First-principles data

## BiVO<sub>8</sub>Se<sub>2</sub> [#14]
vdW-DF3-opt2 results
ΔH<sub>f</sub>: -1.47 eV/atom

## A15 Cr<sub>3</sub>Si
MACE-MPA-0 (a learned potential that was trained on PBE), at its own relaxed structure and not DFT's results
average volume per atom: 11.4 Å³/atom
experimental value: volume 11.81 Å³/atom (diffraction)

## Ag<sub>2</sub>Gd [#139]
r²SCANh results
m<sub>spin</sub>(Gd): 7.16 μ_B

## Cu<sub>3</sub>Ba<sub>2</sub>O<sub>4</sub>Cl<sub>2</sub> [#139]
PBE0 results
m<sub>spin</sub>(Cu): 0.72 μ_B
experimental value: ordered moment 0.61 μB (for Cu, the larger of two copper sites' nearly equal moments, at 5 K, by neutron diffraction, on a powder)

## Cr3Si-type AlMo<sub>3</sub>
RPBE results
ΔH<sub>f</sub>: -0.23 eV/atom

## GdN [Fm-3m]
BEEF-vdW results
average volume per atom: 15.8 Å³/atom
experimental value: volume 15.62 Å³/atom (diffraction)

## MgO
DFT-r2SCAN results
shear modulus (isotropic average): 138 GPa
E (polycrystalline average): 326 GPa
elastic stiffness c11: 319 GPa
elastic stiffness c12: 95.9 GPa
elastic stiffness c13: 95.9 GPa
elastic stiffness c33: 319 GPa
experimental value: shear modulus 131 GPa (periclase, 298 K, isotropic aggregate (VRH)), Young's modulus 310 GPa (ceramic, 298 K), C11 297.08 GPa (single crystal, 298 K), C12 94 GPa (rocksalt, extrapolated to athermal (static) limit)

## Cu<sub>3</sub>KS<sub>2</sub> [#12]
HSEsol results
theoretical E<sub>g</sub> (direct): 1.56 eV
experimental value: band gap 1.46 eV (powder, UV-vis absorption)